Calculated properties

[G0W0 with spin-orbit coupling] Be5Zn2Hg3Te10 (I-42d, tetragonal): calculated bandgap energy = 2.09 eV
[HSE06] Nb4O11 (P1, triclinic): calculated bandgap energy = 3.33 eV
[HSE06] MgNiIn4Al4F30 (P-1): calculated bandgap energy = 3.97 eV
[r2SCAN] Na3AlO4 (Imma, orthorhombic): calculated bandgap energy = 3.14 eV
[r2SCAN] SnAcGe (Cmcm, orthorhombic): calculated bandgap energy = 0.00 eV
[HSE06] ZnCsP (P6_3/mmc, hexagonal): calculated bandgap energy = 1.11 eV
[HSE06] TiBeCu2Te4 (P-42m, tetragonal): calculated bandgap energy = 1.73 eV
[HSE06] V2Ca3O8 (R-3c, rhombohedral): calculated bandgap energy = 5.01 eV; vs measured: V2Ca3O8 (R3c): optical gap = 3.5 eV (fundamental absorption boundary, optical absorption)
[r2SCAN+U] Fe4KSi3O12 (P-1, triclinic): calculated bandgap energy = 1.35 eV
[G0W0 with spin-orbit coupling] Mg14PbCaTe16 (P-4m2, tetragonal): calculated bandgap energy = 2.36 eV
[HSE06] W16O47(O2) (P1): calculated bandgap energy = 2.52 eV
[HSE06] CdPb3S4 (R-3m, rhombohedral): calculated bandgap energy = 1.08 eV
[r2SCAN] Sn2InRh2Sb (Fmm2, orthorhombic): calculated bandgap energy = 0.00 eV
[HSE06] AlScPbS4 (P2_1, monoclinic): calculated bandgap energy = 2.86 eV
[HSE06] Bi2Cd3OF10 (P1): calculated bandgap energy = 5.42 eV
[HSE06+D3] Cu3AsS4 (P-43m, cubic): calculated bandgap energy = 1.18 eV; vs measured: Cu3AsS4 (Pmn21): band gap = 1.24 eV
[HSEsol] YLaO3 (R3c, rhombohedral): calculated bandgap energy = 5.71 eV
[HSE06] Al2InSb3 (Cmc2_1, orthorhombic): calculated bandgap energy = 1.32 eV
[GW (G0W0@r2SCAN)] NbKTe2 (P6_3/mmc, hexagonal), start: r²SCAN: calculated bandgap energy = 0.86 eV
[r2SCAN+rVV10] NbAgK2S4 (Fddd, orthorhombic): calculated bandgap energy = 2.40 eV
[G0W0 with spin-orbit coupling] Sc4HfSiO4(AsO4)4 (Imma): calculated bandgap energy = 6.81 eV
[HSE06] Bi4LaK5Te10 (I4_1/a, tetragonal): calculated bandgap energy = 2.21 eV
[HSE06] Al2In3Cu3As2Se6 (I-43m, cubic): calculated bandgap energy = 1.38 eV
[HSE06] AsTeSe (C2/m): calculated bandgap energy = 0.65 eV